{"compound": "CdZn3GeO6", "space_group": "R3m, No. 160", "method": "r2SCAN meta-GGA", "remark": "without LO-TO splitting", "ω_max(Γ) [cm-1]": 611}
{"compound": "ZrSn2S2Se4", "space_group": "P3m1, No. 156", "system": "uniaxial [0001] strain of -1.2%", "method": "HSE06+D3(BJ)", "remark": "without LO-TO splitting", "ω_max(Γ) [cm-1]": 338}
{"compound": "LiO", "space_group": "P42/mnm", "system": "at 5 GPa", "method": "DFT (PBEsol)", "remark": "without LO-TO splitting", "ω_max(Γ) [cm-1]": 889, "expt.": "LiO (P63/mmc) at ambient pressure: highest zone-centre phonon 790 cm⁻¹ (powder, Raman)"}
{"compound": "Ta2WNb", "space_group": "F-43m", "method": "PET-OMAD-S (machine-learned potential)", "remark": "without LO-TO splitting", "ω_max(Γ) [cm-1]": 208}
{"compound": "RbVCl6", "space_group": "R-3", "method": "r2SCAN meta-GGA", "remark": "without LO-TO splitting", "ω_max(Γ) [cm-1]": 347}
{"compound": "RbMoF6", "space_group": "R-3, No. 148", "method": "PET-OMat-S (machine-learned potential)", "remark": "without LO-TO splitting", "ω_max(Γ) [cm-1]": 600}
{"compound": "RbKSb2S4", "space_group": "C2, No. 5", "system": "+1.6% (001) biaxial strain, out-of-plane dimension fixed", "method": "HSE06 hybrid DFT", "remark": "without LO-TO splitting", "ω_max(Γ) [cm-1]": 350}
{"compound": "Cd3ZnS4", "space_group": "P-4m2, No. 115", "method": "DFT (PBEsol)", "remark": "without LO-TO splitting", "ω_max(Γ) [cm-1]": 303}
{"compound": "GaTeH", "space_group": "P-1", "method": "DFT-LDA", "remark": "without LO-TO splitting", "ω_max(Γ) [cm-1]": 3998}
{"compound": "Ti2PdCu", "space_group": "P4/mmm", "system": "on the lattice of Sc2PdCu", "method": "MACE-MPA-0 (machine-learned potential)", "remark": "without LO-TO splitting", "ω_max(Γ) [cm-1]": 185}
{"compound": "SrCaMgTeO6", "space_group": "Cm, No. 8", "method": "DFT (PBEsol)", "remark": "without LO-TO splitting", "ω_max(Γ) [cm-1]": 737}
{"compound": "Cs3Au2Cl", "space_group": "Immm, No. 71", "method": "vdW-DF3-opt1", "remark": "without LO-TO splitting", "ω_max(Γ) [cm-1]": 119}
{"compound": "PbFBr", "space_group": "P4/nmm", "method": "DFT (PBEsol)", "remark": "without LO-TO splitting", "ω_max(Γ) [cm-1]": 262}
{"compound": "zinc blende SiC", "method": "r2SCAN meta-GGA", "remark": "without LO-TO splitting", "ω_max(Γ) [cm-1]": 798, "expt.": "highest zone-centre phonon 797.5 cm⁻¹ (3C (zinc blende), 292 K, FTIR reflectance)"}
{"compound": "BaSrO4", "space_group": "Cmmm, No. 65", "system": "+1% equibiaxial strain in (100)", "method": "r2SCAN meta-GGA", "remark": "without LO-TO splitting", "ω_max(Γ) [cm-1]": 918}
{"compound": "Ag2Ga2GeO6", "space_group": "C2/m, No. 12", "method": "PET-OMAD-S (machine-learned potential)", "remark": "without LO-TO splitting", "ω_max(Γ) [cm-1]": 644}